Computed values

Q: What does r2SCAN give for Hf2NiP [P21/m]?
A: The atomic volume is 16.1 A^3/atom.

Task: estimate the r2SCAN result for Cu4F12K3 [P4/mmm].
Answer: enthalpy of formation -2.23 eV atom⁻¹

Task: estimate the r2SCAN+rVV10 result for BLiO4Si [I-4].
Answer: shear modulus of elasticity 76.7 GPa and E 185 GPa

Q: What does r2SCAN give for Cu2NaRbSe4 [P4/m]?
A: The calculated smallest direct gap is 1.00 eV.

Task: estimate the r2SCAN+U result for Cr2CuO7 [C2/c].
Answer: calculated smallest direct gap 1.01 eV

Task: estimate the r2SCAN result for AgCuKPt3 [P6/mmm].
Answer: net magnetization 0.00 μB/atom

Task: estimate the r2SCAN+D4 result for ClZr [R-3m].
Answer: enthalpy of formation -1.58 eV atom⁻¹
When it is measured, the formation enthalpy is -63 kcal/mol (single crystal, 298.15 K).

Task: estimate the r2SCAN result for CoRhSnTi [F-43m].
Answer: maximum on-site magnetic moment 1.65 μ_B, saturation magnetization 0.39 T, absolute spin polarisation at the Fermi level 100 % and magnetic energy difference ΔE = E_other − EFM (lowest-energy other order) 25 meV per magnetic atom

Q: What does r2SCAN give for Ba2HgI2O2 [C2/m]?
A: The mass density is 6.11 g/cm^3, the formation energy with respect to competing phases is -90 meV/atom and the cohesive energy of the solid is 3.84 eV atom⁻¹.

Q: What does r2SCAN give for CoZnAs [P4/nmm] (remark: the magnetic order is undecided)?
A: The maximum on-site magnetic moment is 0.90 μ_B, the saturation magnetization is 0.00 T, the absolute spin polarisation at the Fermi level is 0.0 % and the magnetic energy difference ΔE = E_other − EFM (lowest-energy other order) is -4 meV per magnetic atom.

Task: estimate the r2SCAN result for B3Os2Th [Cmmm].
Answer: mass density 14.64 g/cm^3, formation energy with respect to competing phases 447 meV/atom, cohesive energy of the solid 6.92 eV atom⁻¹ and Fermi-level density of states 0.28 per eV per atom

Task: estimate the PBE result for RhBO3 [R-3c].
Answer: net magnetization 0.00 μB/atom

Task: estimate the r2SCANh result for InS2Tl [I-42d].
Answer: calculated band gap 2.95 eV
Experimentally, InS2Tl (monoclinic layered, C2/c) has a band gap of 2.23 eV (300 K, optical measurements).

Task: estimate the PBEsol+DMFT at 600 K, paramagnetic result for Mn2O4Si [I-42d] (double counting: following, kelvin: 600).
Answer: DMFT band gap in the paramagnetic phase 4.2 eV, largest persistent on-site moment along one axis in the paramagnetic DMFT solution 4.8 μ_B and maximum DMFT instantaneous local moment √⟨m_z²⟩ 4.86 μ_B

Task: estimate the r2SCAN result for AlCo2Si2 [P-3m1].
Answer: net magnetization 0.00 μB/atom

Task: estimate the r2SCAN+rVV10 result for BaB2O4 [P21/c].
Answer: shear modulus of elasticity 65.4 GPa and E 164 GPa
As measured, BaB2O4 (phase not stated) has a shear modulus of 11 GPa and a Young's modulus of 30 GPa.

Q: What does PBE0 give for BeCO3 [P3121]?
A: The net magnetization is 0.00 μB/atom.

Task: estimate the r2SCAN result for CaTcO3 [Pnma].
Answer: calculated smallest direct gap 1.39 eV

Q: What does r2SCAN fit to orders, Monte Carlo give for Mn3Se2S [Cmcm] (transition: Néel)?
A: The Néel temperature from energy mapping is 526 K.

Task: estimate the r2SCAN result for Ba2GeO6Zr [R-3m].
Answer: net magnetization 0.00 μB/atom

Q: What does r2SCAN give for RbHSe [P4/nmm]?
A: The r2SCAN electronic dielectric constant is 3.18.

Q: What does r2SCAN give for CoScSi [P-62m]?
A: The bulk modulus is 148 GPa.

Q: What does r2SCAN+rVV10 give for Rb3AsTe3 [P-1]?
A: The gravimetric O2 uptake in the first step is 4.5 %.

Q: What does HSE06 give for I2Pb [P21/c]?
A: The calculated smallest direct gap is 2.88 eV.
In experiments on I2Pb (P-3m1), the band gap is 2.32 eV (298 K, direct).